Within PBEsol, orthorhombic SrFe2ZrO6 [Imm2, No. 44] (under biaxial strain of -0.5% in the (001) plane) is found to have a calculated energy gap of 0.00 eV. A 2D form of Sb4S3SeTe2 (uniaxially strained in-plane by +2.4%, normal to a shortest lattice vector) was studied in HSE06@PBE (remark: doubtful), where its ionization potential equals 5.37 eV. NaCl-type WN was studied in MACE-MPA-0 (machine-learned potential), where its energy relative to the WC-type phase equals 442.3 meV per atom. L12 VRh3 was studied in r2SCAN, where its formation energy per atom equals -0.42 eV atom⁻¹. Within PET-OMAD-S (machine-learned potential), monoclinic Ga4Se3Te3 [Pm, No. 6] is found to have a formation energy per atom of -0.34 eV atom⁻¹. Within optB86b-vdW, isoferroplatinum (Pt3Fe) (remark: not the ground state) is found to have a bulk modulus K of 240 GPa. Within PBE, orthorhombic VNbSi2 [Pmmm, No. 47] is found to have an electronic density of states near the Fermi level (within about 0.2 eV) of 0.640 states/eV per atom and an average v_F of 4.956 10⁵ m/s. Within PBE, trigonal In2GaNSb2 [P3m1, No. 156] (remark: without LO-TO splitting) is found to have a highest optical phonon frequency at Γ of 474 cm-1. Within PBE, tetragonal Pb2SnTiO6 [P4/mmm, No. 123] (pressurized to 12 GPa) is found to have a calculated minimum direct energy gap of 2.212 eV. hexagonal Co2OS [P-6m2, No. 187] (pressurized to 10 GPa) was studied in PBEsol, where its atomic volume equals 9.6 Å³ per atom. Within RPBE, tetragonal LiNbO3 [P4/mbm, No. 127] is found to have a relative energy E_rel (reference: R3c structure) of 104.5 meV per atom. Within optB88-vdW, monoclinic HfSnGeSiS8 [P2, No. 3] (remark: doubtful: it includes the strain energy of another functional's geometry) is found to have a formation energy per atom of -0.79 eV atom⁻¹. wurtzite ZnS was studied in PBE (remark: without LO-TO splitting), where its highest optical phonon frequency at Γ equals 321 cm-1. When ZnS (F-43m) is measured, the highest zone-centre phonon is 278 cm⁻¹ (at 16 K, by Raman scattering). In4PAs3 [R3m] (+2.4% uniaxial strain along [11-20]) was studied in MACE-MPA-0 (machine-learned potential), where its E_strained − E_unstrained equals 3.072 meV per atom and its uniaxial stress σ (positive in tension) equals 1.411 GPa. Within PBE, monoclinic VZr4Ti3Si8 [Pm, No. 6] is found to have a density of 5.024 g cm⁻³, a mean NN distance of 2.537 Å, a cell length a of 6.762 Å, a lattice parameter b of 3.727 Å, a cell parameter along the c axis of 10.28 Å and a cell angle beta (conventional cell) of 90.26 deg. tetragonal Mn2GaAlSn2 [P4mm, No. 99] (ferromagnetically ordered) was studied in PBE, where its net magnetic moment μ equals 0.75 μB per atom. monoclinic MoCrBi4 [C2, No. 5] was studied in PET-OMat-S (machine-learned potential), where its formation energy per atom equals 0.43 eV atom⁻¹. 2H-Si (+1.2% [1-100] uniaxial strain) was studied in SCC-DFTB (tight binding), where its E_strained − E_unstrained equals 1.464 meV per atom and its uniaxial stress σ (positive in tension) equals 1.920 GPa. Within GW (G0W0 from LDA), zinc-blende ZnSe [F-43m] is found to have a calculated energy gap of 2.01 eV. When it is measured, the band gap is 2.6 eV (300 K). Within optB88-vdW, δ2-MoN is found to have an atomic volume of 10.2 Å³ per atom. Measurements on MoN (P63mc) find a volume of 10.01 Å³/atom (diffraction). tetragonal zircon BiVO4 [I41/amd] was studied in PBEsol, where its calculated minimum direct energy gap equals 2.525 eV. Within rev-vdW-DF2, monoclinic TiZrTe4 [P2/m, No. 10] (-1.2% [010] uniaxial strain) is found to have a maximum first-shell bond length around titanium of 2.811 Å and a mean lateral strain ε_lat of 0.286 %. rhombohedral Mn2NiAuPb2 [R3m, No. 160] was studied in PET-OMat-S (machine-learned potential), where its Hill shear modulus equals 19.28 GPa, its aggregate Young's modulus Y (VRH) equals 53.21 GPa, its C11 equals 97.77 GPa, its C12 equals 65.01 GPa, its C13 equals 59.75 GPa and its C33 equals 99.27 GPa. Ag3AuCu2Sn2 [Amm2] (at 20 GPa) was studied in PBEsol, where its cell length a equals 4.438 Å, its lattice parameter b equals 5.633 Å, its cell parameter along the c axis equals 9.529 Å, its density equals 12.34 g cm⁻³, its mean NN distance equals 2.699 Å and its d_min(Ag–first shell) equals 2.695 Å. Within WC, tetragonal Pb3S2Se [I4/mmm, No. 139] is found to have a calculated minimum direct energy gap of 0.328 eV. ZrRuC [P-62m] (+1.2% biaxial strain in the (11-20) plane) was studied in PET-OMat-S (machine-learned potential), where its E_strained − E_unstrained equals 4.843 meV per atom and its avg. in-plane stress (+ = tension) equals 5.078 GPa. CuPt-ordered In2AsSb was studied in PET-OMat-S (machine-learned potential), where its atomic volume equals 33.1 Å³ per atom. monoclinic YTaO4 [P21, No. 4] (under biaxial strain of +0.8% in the (001) plane) was studied in PBEsol, where its maximum first-shell bond length around yttrium equals 2.458 Å and its strain perpendicular to the (001) plane equals -0.740 %. Within SevenNet-l3i5 (machine-learned potential), hexagonal Pd4GeTi [P-6m2, No. 187] is found to have a bulk modulus K of 154 GPa. Within PBE, tetragonal HfZrSi2O8 [I-4m2, No. 119] (+1.6% (001) biaxial strain, out-of-plane dimension fixed) (remark: doubtful) is found to have an effective mass of electrons of 2.42 m₀. Within r2SCAN, tetragonal Hf5TiN6 [P4/mmm, No. 123] (+1% [100] uniaxial strain) is found to have an electronic density of states near the Fermi level (within about 0.4 eV) of 0.326 states/eV per atom. cubic Cs2KInI6 [Fm-3m, No. 225] (+2.4% (001) biaxial strain, out-of-plane dimension fixed) was studied in r2SCAN (remark: doubtful), where its harmonic mean of the directional hole effective masses equals 1.323 m₀.